Crystal; Space group; Case; experimental value; Method; Result
orthorhombic lithium metasilicate; Cmc21, no. 36; -; formation enthalpy = -1649.5 kJ/mol (single crystal, 298.15 K); BEEF-vdW, with its ensemble's spread; formation enthalpy -2.58 eV/atom
hauerite (manganese disulfide); Pa-3, no. 205; -; volume = 18.76 Å³/atom (diffraction); GGA-PBE; cell volume per atom 17.9 Å³/atom
cubic Rh3 Sc1; Pm-3m, no. 221; -; formation enthalpy = -207 kJ/mol (give or take 0.015, by direct synthesis calorimetry); GGA-PBEsol; formation enthalpy -0.59 eV/atom
Pd3P2S8; P-3m1; -; -; rev-vdW-DF2; formation enthalpy -0.32 eV/atom
zinc-blende magnesium sulfide; -; with r2SCAN cell and atomic positions; -; r²SCANh; calculated bandgap 4.72 eV
cadmium silicon phosphide chalcopyrite; -; -; bulk modulus = 97 GPa (chalcopyrite); GGA-PBE; K_0 75 GPa
cubic Ni1 Sc1; Pm-3m, no. 221; -; volume = 15.94 Å³/atom (diffraction); AM05; cell volume per atom 15.2 Å³/atom
tetragonal iridium oxide; P42/mnm, no. 136; -; -; DFT-LDA; site-resolved spin magnetic moment of Ir 0.00 Bohr magnetons
triclinic B1 Na1 O8 Si3; P-1, no. 2; -; -; HSEsol; "effective isotropic shear modulus μ 49.6 GPa; polycrystalline elastic modulus E 121 GPa; ν (polycrystalline) 0.226; elastic stiffness c11 228 GPa; elastic stiffness c12 11.5 GPa; elastic stiffness c13 50.0 GPa"
rhombohedral thallium arsenic selenide; R3m, no. 160; -; a = 9.87, c = 7.094 Å (diffraction); SCAN; "unit-cell edge length a 10.018 Å; unit cell dimension c 7.198 Å"
antifluorite sodium telluride; -; -; -; PBE0; calculated direct band gap 3.52 eV
orthorhombic calcium metatantalate; Pnma, no. 62; with r2SCAN cell and atomic positions; -; r²SCAN with spin-orbit coupling, by independent particles and with the shift to HSE06's gap; optical permittivity ε_opt 4.30
zircon-type yttrium chromate(V); -; -; -; GGA-PBEsol; formation enthalpy -2.68 eV/atom
cubic Ir1 Sn2; Fm-3m, no. 225; -; a = 6.338 Å (fluorite type); SCAN; unit-cell edge length a 6.318 Å
spinel tin nitride; Fd-3m, no. 227; -; shear modulus = 64 GPa (γ, spinel, nanoindentation); revPBE+D3; "effective isotropic shear modulus μ 95.8 GPa; polycrystalline elastic modulus E 242 GPa; ν (polycrystalline) 0.264; elastic stiffness c11 254 GPa; elastic stiffness c12 130 GPa; elastic stiffness c13 130 GPa"
spinel-type potassium tetracyanocadmate; -; -; -; r²SCAN+D4; K_0 18 GPa